Simulation summary

BP [No. 194], neutral P vacancy, 48-atom simulation cell, P-rich chemical potentials; r2SCAN+rVV10; ΔE_f: 6.76 eV
Ge3C [R3m], (11-20) surface, 5.5 Å film; DFT (PBE); mean nearest-neighbour (NN) spacing: 2.105 Å; vertical distance between the film's topmost and bottommost nuclei: 4.842 Å; shortest interatomic contact: 1.905 Å
L12 HfRh3, neutral Hf vacancy, supercell size: 32 atoms; DFT (PBE); avg. 1NN radial relaxation around the defect (+ outward, − inward): -0.059 Å; maximum host-atom displacement: 0.059 Å
Sc2InAl2N5 (100) surface [No. 12], t_film = 8.8 Å; DFT (PBEsol); mean nearest-neighbour (NN) spacing: 2.009 Å; vertical distance between the film's topmost and bottommost nuclei: 7.701 Å; shortest interatomic contact: 1.864 Å
HfTi2N3 [No. 139], neutral N self-interstitial, supercell size: 30 atoms; DFT (PBEsol); mean density of states in a window of roughly ±0.4 eV centred on E_F: 0.334 states/eV per atom
LaNO4 [I41/amd]; MACE-MPA-0 (machine-learned potential) (remark: without LO-TO splitting); ω_max(Γ): 801 cm⁻¹
TaMoS2Se2 [No. 8], two-dimensional (2D) nanosheet, 2 layers thick; PBE+D3(BJ); mean density of states in a window of roughly ±0.2 eV centred on E_F: 0.529 states/eV per atom
WC-type NbN; SevenNet-l3i5 (machine-learned potential); mean atomic volume: 11.1 Å³/atom; vs experiment: volume = 10.44 Å³/atom (diffraction)